First-principles data

SevenNet-l3i5 (machine-learned potential) gives AuBiTe4 [P2/m] an E_f of -0.14 eV per atom.

PET-OMat-S (machine-learned potential) predicts that TaSiGe2 [P3m1] has an E_f of 0.57 eV per atom.

WC gives Co4SiGe [P-6m2] (remark: doubtful: it includes the strain energy of another functional's geometry) an E_f of -0.25 eV per atom.

GGA-PBEsol gives γ-TiAl [P4/mmm] an E_f of -0.41 eV per atom. Measurements on TiAl (P4/mmm) find a formation enthalpy of -72.7 kJ/mol.

PET-MAD-S 1.6 (machine-learned potential) gives a 2D sheet of Ge2Sb2S5 an E_f of -0.21 eV per atom.

r2SCAN meta-GGA predicts that GeSb2S2Te2 [Imm2] has an E_f of -0.07 eV per atom.

GGA-PBE predicts that MnCd2ZnO4 [P3m1] (remark: doubtful: it includes the strain energy of another functional's geometry) has an E_f of -1.15 eV per atom.

PET-OMAD-S (machine-learned potential) predicts that Pt3Cd7 [Im-3m] has an E_f of -0.19 eV per atom.

PBE+D3(BJ) predicts that Li2Mg2NP [R3m] (remark: doubtful: it includes the strain energy of another functional's geometry) has an E_f of -0.66 eV per atom.

MACE-MPA-0 (machine-learned potential) gives Fe2Pt3PdNi2 [Pmm2] an E_f of -0.17 eV per atom.

rSCAN gives ZrTi3V2N6 [Pmm2] (remark: doubtful: it includes the strain energy of another functional's geometry) an E_f of -1.68 eV per atom.

GGA-PBEsol gives Sc4Al3Ru [Im-3m] an E_f of -0.50 eV per atom.

PET-OMat-S (machine-learned potential) gives CuAuBrI [Pmm2] an E_f of -0.15 eV per atom.

r2SCAN+D3(BJ) predicts that In3Al4P4As3 [R3m] has an E_f of -0.50 eV per atom.

optB88-vdW predicts that TiMo [Pm-3m] has an E_f of -0.07 eV per atom.

r2SCAN meta-GGA predicts that Zr5Al2C3 [R-3m] has an E_f of -0.85 eV per atom.

GGA-PBE gives YFe10Ge2 [Immm] an E_f of -0.15 eV per atom.

WC predicts that Sc2Al3BN6 [P3m1] (remark: doubtful: it includes the strain energy of another functional's geometry) has an E_f of -1.26 eV per atom.

DFT-LDA predicts that Ga4P3Sb [Amm2] has an E_f of -0.27 eV per atom.

r2SCAN meta-GGA gives ScGe2SbSe5 [P3m1] (remark: doubtful: it includes the strain energy of another functional's geometry) an E_f of -0.67 eV per atom.

PW91 predicts that IrCu [P4/mmm] has an E_f of 0.27 eV per atom.

MACE-MPA-0 (machine-learned potential) gives lithium gallium sulfide (LiGaS2) [R3m] an E_f of -0.86 eV per atom.

DFT-LDA predicts that BaSrZr2O6 [Amm2] (remark: doubtful: it includes the strain energy of another functional's geometry) has an E_f of -3.79 eV per atom.

SevenNet-l3i5 (machine-learned potential) gives Fe2Pt3Co3 [P4mm] an E_f of -0.14 eV per atom.